Pb$_{2}$BiTaO$_{6}$ (space group No. 87) by SevenNet-0 (machine-learned potential) => volume per atom 15.5 A^3/atom
wurtzite AlN (space group P63mc) by DFT (LDA) => volume per atom 10.3 A^3/atom [observed: volume = 10.43 Å³/atom (diffraction)]
Pb$_{2}$ScNbO$_{6}$ (space group No. 123) by SevenNet-0 (machine-learned potential) => volume per atom 13.9 A^3/atom
Ga$_{3}$AsSb$_{2}$ (space group No. 119) by DFT-r2SCAN => volume per atom 26.8 A^3/atom
GeSiN$_{2}$O (space group No. 8) by AM05 => volume per atom 13.0 A^3/atom
MgI$_{2}$ (space group No. 166), -0.8% biaxial strain in the (0001) plane by vdW-DF => volume per atom 36.4 A^3/atom [observed: unstrained MgI2 (P-3m1): volume = 34.18 Å³/atom (150 K, diffraction)]
Al$_{3}$NPAs (space group No. 156) by PET-OMat-S (machine-learned potential) => volume per atom 17.9 A^3/atom
inverse spinel Mg$_{2}$SnO$_{4}$ (space group No. 74) by PET-OMAD-S (machine-learned potential) => volume per atom 11.6 A^3/atom
Ta$_{2}$Nb$_{2}$VMoN$_{6}$ (space group No. 174) by DFT-PBEsol => volume per atom 10.7 A^3/atom
ordered Si$_{0.5}$Ge$_{0.5}$ (space group No. 166), +2% biaxial strain in the (10-10) plane by DFT-PBE => volume per atom 22.8 A^3/atom
AgSn$_{2}$As$_{2}$ (space group No. 166) by DFT-PBEsol => volume per atom 22.8 A^3/atom
Sr3Pt2S7 (space group C2/m), at 1 GPa by PET-OMat-S (machine-learned potential) => volume per atom 22.1 A^3/atom